First-principles data

According to HSE, Ti5Pt3Ni2Ge5 (titanium platinum nickel germanide) in C2, no. 5 (at 10 GPa) has a lattice parameter a of 12.74 Å, a length of lattice vector b of 5.699 Å, a cell parameter along the c axis of 9.000 Å, a density ρ of 9.330 g/cm^3, a mean nearest-neighbour (NN) spacing of 2.427 Å and a shortest bond length from Ni to its first coordination sphere of 2.402 Å. According to r²SCAN, intermetallic Nb7Sn in I4/mmm, no. 139 (ε_biax = +2.4% in the (110) plane) has a lattice parameter a of 4.683 Å, a cell parameter along the c axis of 13.76 Å, a density ρ of 8.479 g/cm^3, a mean nearest-neighbour (NN) spacing of 2.855 Å, a shortest bond length from Nb to its first coordination sphere of 2.819 Å and a distance from Nb to its farthest first-shell neighbor of 3.633 Å. At the r2SCAN+rVV10 level, tin oxalate in C2/c, no. 15 (ε_biax = -1% in the (001) plane) shows a lattice parameter a of 10.15 Å, a length of lattice vector b of 5.338 Å, a cell parameter along the c axis of 8.085 Å, a density ρ of 3.773 g/cm^3, a mean nearest-neighbour (NN) spacing of 1.398 Å and a shortest bond length from Sn to its first coordination sphere of 2.247 Å. Experiment gives SnC2O4 (C2/c) a = 10.33, b = 5.48, c = 8.2 Å (powder X-ray diffraction, on the paper's own axes). At the r2SCAN+rVV10 level, GeSb6S10 in R-3m, no. 166 (ε_biax = -1.5% in the (0001) plane) shows a lattice parameter a of 3.819 Å, a cell parameter along the c axis of 94.29 Å, a density ρ of 4.701 g/cm^3, a mean nearest-neighbour (NN) spacing of 2.677 Å, a shortest bond length from Ge to its first coordination sphere of 2.686 Å and a distance from Ge to its farthest first-shell neighbor of 2.686 Å. At the r2SCAN+D3(BJ) level, CI3F in Pnma, no. 62 (at 1.5 GPa) shows a lattice parameter a of 8.388 Å, a length of lattice vector b of 10.25 Å, a cell parameter along the c axis of 6.648 Å, a density ρ of 4.784 g/cm^3, a mean nearest-neighbour (NN) spacing of 1.838 Å and a shortest bond length from C to its first coordination sphere of 1.353 Å. According to r²SCAN, Ag2HfSe3 (silver hafnium selenide) in C2/m, no. 12 (at 1 GPa) has a lattice parameter a of 19.89 Å, a length of lattice vector b of 3.908 Å, a cell parameter along the c axis of 7.169 Å, a density ρ of 7.525 g/cm^3, a mean nearest-neighbour (NN) spacing of 2.583 Å and a shortest bond length from Hf to its first coordination sphere of 2.538 Å. According to HSE, K2SnAs2 (potassium tin arsenide) in Ibam, no. 72 (+0.8% uniaxial deformation along [010]) has a lattice parameter a of 7.272 Å, a length of lattice vector b of 13.58 Å, a cell parameter along the c axis of 6.949 Å, a density ρ of 3.355 g/cm^3, a mean nearest-neighbour (NN) spacing of 2.938 Å and a shortest bond length from K to its first coordination sphere of 3.401 Å. According to r2SCAN+D3(BJ), Sb3Ga3N5As in P3m1 (+0.5% biaxial strain in the (0001) plane) has a lattice parameter a of 3.260 Å, a cell parameter along the c axis of 22.87 Å, a density ρ of 5.675 g/cm^3, a mean nearest-neighbour (NN) spacing of 2.050 Å, a shortest bond length from Sb to its first coordination sphere of 2.140 Å and a distance from Sb to its farthest first-shell neighbor of 2.248 Å. According to r²SCAN, Ta5W3 in P4/mmm (-0.8% uniaxial strain along [001]) has a lattice parameter a of 3.258 Å, a cell parameter along the c axis of 12.93 Å, a density ρ of 17.63 g/cm^3, a mean nearest-neighbour (NN) spacing of 2.782 Å, a shortest bond length from Ta to its first coordination sphere of 2.770 Å and a distance from Ta to its farthest first-shell neighbor of 3.308 Å. According to GGA-PBEsol, Co2Ag2CuRu in C2/m has a lattice parameter a of 9.410 Å, a length of lattice vector b of 5.313 Å, a cell parameter along the c axis of 7.973 Å, a density ρ of 10.24 g/cm^3, a mean nearest-neighbour (NN) spacing of 2.510 Å and a lattice angle β of the conventional cell of 125.8 degrees. According to r2SCAN+rVV10, C5Cl3MnO5Sn in P2_1/c, no. 14 (ε_biax = +1% in the (001) plane) has a lattice parameter a of 13.94 Å, a length of lattice vector b of 13.06 Å, a cell parameter along the c axis of 12.71 Å, a density ρ of 2.432 g/cm^3, a mean nearest-neighbour (NN) spacing of 1.507 Å and a shortest bond length from Mn to its first coordination sphere of 1.820 Å. When C5Cl3MnO5Sn (P21/c) is measured, a = 14.1, b = 13.38, c = 13.27 Å (crystal structure determination, on the paper's own axes). At the r²SCAN level, intermetallic CrPd9Ag2 in P4/mmm, no. 123 (nonmagnetic calculation) shows a lattice parameter a of 3.915 Å, a cell parameter along the c axis of 11.76 Å, a density ρ of 11.29 g/cm^3 and a mean nearest-neighbour (NN) spacing of 2.719 Å. According to r²SCAN, Mg3Zn3S5Se in P1, no. 1 has a lattice parameter a of 6.829 Å, a length of lattice vector b of 6.848 Å, a cell parameter along the c axis of 7.500 Å, a density ρ of 3.259 g/cm^3 and a mean nearest-neighbour (NN) spacing of 2.373 Å. According to r2SCAN+rVV10, GeSiC in P-3m1, no. 164 (ε_biax = -1.2% in the (0001) plane) has a lattice parameter a of 3.010 Å, a cell parameter along the c axis of 11.04 Å, a density ρ of 4.322 g/cm^3, a mean nearest-neighbour (NN) spacing of 1.901 Å, a shortest bond length from C to its first coordination sphere of 1.846 Å and a distance from C to its farthest first-shell neighbor of 2.010 Å. At the r2SCAN+D3(BJ) level, PdGeSe4 in P2/m, no. 10 shows a lattice parameter a of 6.255 Å, a length of lattice vector b of 3.627 Å, a cell parameter along the c axis of 6.259 Å, a density ρ of 6.119 g/cm^3, a mean nearest-neighbour (NN) spacing of 2.507 Å and a lattice angle β of the conventional cell of 108.9 degrees. According to r²SCAN, Ca2LaSbO6 in P2_1/c, no. 14 has a lattice parameter a of 5.680 Å, a length of lattice vector b of 5.985 Å, a cell parameter along the c axis of 9.998 Å, a density ρ of 5.169 g/cm^3, a mean nearest-neighbour (NN) spacing of 2.101 Å and a lattice angle β of the conventional cell of 124.3 degrees. According to GGA-PBEsol, hafnium zirconate in I4_1/a, no. 88 has a lattice parameter a of 5.048 Å, a cell parameter along the c axis of 10.31 Å, a density ρ of 8.438 g/cm^3, a mean nearest-neighbour (NN) spacing of 2.060 Å, a shortest bond length from Hf to its first coordination sphere of 2.056 Å and a distance from Hf to its farthest first-shell neighbor of 2.056 Å. At the r2SCAN+D3(BJ) level, Nb2W2S7Se in P3m1, no. 156 shows a lattice parameter a of 3.260 Å, a cell parameter along the c axis of 24.71 Å, a density ρ of 6.256 g/cm^3 and a mean nearest-neighbour (NN) spacing of 2.447 Å. At the PBE+U level, K3MnSi2O7 in P-1, no. 2 shows a lattice parameter a of 5.564 Å, a length of lattice vector b of 5.566 Å and a cell parameter along the c axis of 13.66 Å. According to r²SCAN, LaLuAsBi in R3m, no. 160 (ε_biax = -1.5% in the (0001) plane) has a lattice parameter a of 4.293 Å, a cell parameter along the c axis of 21.83 Å, a density ρ of 8.548 g/cm^3, a mean nearest-neighbour (NN) spacing of 2.993 Å, a shortest bond length from Bi to its first coordination sphere of 3.081 Å and a distance from Bi to its farthest first-shell neighbor of 3.259 Å. According to r²SCAN, intermetallic Ir3Co4Rh in P4mm, no. 99 (at 6 GPa) has a lattice parameter a of 2.692 Å, a cell parameter along the c axis of 13.66 Å, a density ρ of 15.35 g/cm^3, a mean nearest-neighbour (NN) spacing of 2.521 Å, a shortest bond length from Ir to its first coordination sphere of 2.574 Å and a distance from Ir to its farthest first-shell neighbor of 2.692 Å. According to r²SCAN, Al4GaNP4 in Imm2, no. 44 (-1% uniaxial deformation along [001]) has a lattice parameter a of 3.750 Å, a length of lattice vector b of 18.83 Å, a cell parameter along the c axis of 5.144 Å, a density ρ of 2.885 g/cm^3, a mean nearest-neighbour (NN) spacing of 2.185 Å and a shortest bond length from Ga to its first coordination sphere of 2.171 Å. At the HSE level, In4AlP4As in R3m, no. 160 (ε_biax = +2% in the (11-20) plane) shows a lattice parameter a of 4.187 Å, a cell parameter along the c axis of 51.78 Å, a density ρ of 4.414 g/cm^3, a mean nearest-neighbour (NN) spacing of 2.523 Å, a shortest bond length from In to its first coordination sphere of 2.556 Å and a distance from In to its farthest first-shell neighbor of 2.668 Å. At the HSE level, CaK2Se2 (calcium potassium selenide) in P-3m1, no. 164 shows a lattice parameter a of 4.756 Å, a cell parameter along the c axis of 8.142 Å, a density ρ of 2.876 g/cm^3, a mean nearest-neighbour (NN) spacing of 3.096 Å, a shortest bond length from Ca to its first coordination sphere of 3.148 Å and a distance from Ca to its farthest first-shell neighbor of 3.148 Å. According to r²SCAN, intermetallic NbWMo in C2/m, no. 12 has a lattice parameter a of 9.606 Å, a length of lattice vector b of 4.523 Å, a cell parameter along the c axis of 5.563 Å, a density ρ of 12.54 g/cm^3, a mean nearest-neighbour (NN) spacing of 2.755 Å and a lattice angle β of the conventional cell of 125.3 degrees. According to GGA-PBEsol, Zr2VN3 (zirconium vanadium nitride) in Immm, no. 71 (+0.5% uniaxial deformation along [100]) has a lattice parameter a of 3.144 Å, a length of lattice vector b of 4.463 Å, a cell parameter along the c axis of 9.316 Å, a density ρ of 6.999 g/cm^3, a mean nearest-neighbour (NN) spacing of 2.179 Å and a shortest bond length from Zr to its first coordination sphere of 2.195 Å. At the r²SCAN level, intermetallic Sc8In2AlGa in Imm2, no. 44 (ε_biax = +1.5% in the (100) plane) shows a lattice parameter a of 4.891 Å, a length of lattice vector b of 12.64 Å, a cell parameter along the c axis of 8.688 Å, a density ρ of 4.243 g/cm^3, a mean nearest-neighbour (NN) spacing of 2.927 Å and a shortest bond length from Al to its first coordination sphere of 2.890 Å. According to GGA-PBEsol, CuAgGeS3 in Cm, no. 8 (ε_biax = -0.75% in the (001) plane) has a lattice parameter a of 12.49 Å, a length of lattice vector b of 3.759 Å, a cell parameter along the c axis of 5.539 Å, a density ρ of 4.816 g/cm^3, a mean nearest-neighbour (NN) spacing of 2.265 Å and a shortest bond length from Ag to its first coordination sphere of 2.479 Å. According to r²SCAN, TaIr2 in Cmmm (-4.5% uniaxial strain along [100]) has a lattice parameter a of 3.755 Å, a length of lattice vector b of 12.26 Å, a cell parameter along the c axis of 3.933 Å, a density ρ of 20.74 g/cm^3, a mean nearest-neighbour (NN) spacing of 2.704 Å and a shortest bond length from Ir to its first coordination sphere of 2.687 Å. At the r2SCAN+D3(BJ) level, TaWV2S8 (tantalum tungsten vanadium sulfide) in Pmm2, no. 25 (ferromagnetic order) shows a lattice parameter a of 3.217 Å, a length of lattice vector b of 12.13 Å, a cell parameter along the c axis of 5.576 Å, a density ρ of 5.517 g/cm^3 and a mean nearest-neighbour (NN) spacing of 2.384 Å. According to r²SCAN, Ni3In2Se2 in R-3m has a lattice parameter a of 5.422 Å, a cell parameter along the c axis of 14.16 Å, a density ρ of 7.787 g/cm^3 and a mean nearest-neighbour (NN) spacing of 2.412 Å. Experiment gives it a = 5.43, c = 14.24 Å (295 K, powder XRD). At the r²SCAN level, Ba4Ta2O9 in P63/m (at 8 GPa) shows a lattice parameter a of 5.985 Å, a cell parameter along the c axis of 15.84 Å, a density ρ of 7.133 g/cm^3, a mean nearest-neighbour (NN) spacing of 2.121 Å, a shortest bond length from O to its first coordination sphere of 1.879 Å and a distance from O to its farthest first-shell neighbor of 2.127 Å. Experimentally, Ba4Ta2O9 (P63/m) at ambient pressure has a = 6.189, c = 16.128 Å (diffraction).